First-principles data

At the TM level, Al4NPAs2 in P-42m (-1% biaxial strain in the (001) plane) shows a volume of 18.0 Å³ per atom. According to LDA, NaPt2Se3 in R-3m has a volume of 21.8 Å³ per atom. At the TM level, WNi6Zn in P4/mmm (remark: doubtful: the cell isn't fully relaxed) shows a volume of 11.2 Å³ per atom. According to PBEsol, FeRhF₆ in R-3 has a volume of 12.4 Å³ per atom. At the HISS level, Mo3N in R-3c shows a volume of 12.8 Å³ per atom. According to Stillinger-Weber (force field), ordered Cd₀.₅Hg₀.₅S₀.₂₅Se₀.₂₅Te₀.₅ in Cmm2 has a volume of 29.9 Å³ per atom. According to LDA, Ti3WPd2 in Cmmm (at 4.5 GPa) has a volume of 14.6 Å³ per atom. According to AM05, Ba2Pd in I4/mmm has a volume of 38.0 Å³ per atom. At the PBEsol level, Ga₇PAs₅Sb in R3m shows a volume of 23.1 Å³ per atom. According to HSE06, ReNbB₂ in Amm2 has a volume of 10.5 Å³ per atom. According to GFN1-xTB (tight binding), 2H-WSe2 in P63/mmc has a volume of 18.9 Å³ per atom. Experimentally, it has a volume of 20.15 Å³/atom (diffraction). At the PBEsol level, TaWNiCu in Pmmm shows a volume of 13.7 Å³ per atom. At the r2SCAN level, Au₂HPS₄ in P1 shows a volume of 24.0 Å³ per atom. At the HSE06 level, AcOH in R-3m shows a volume of 17.6 Å³ per atom. At the PBEsol level, CsSnCl₂Br in Cm shows a volume of 35.8 Å³ per atom. According to HSE06, Sr₂CaPbTe₄ in P2/m has a volume of 35.7 Å³ per atom.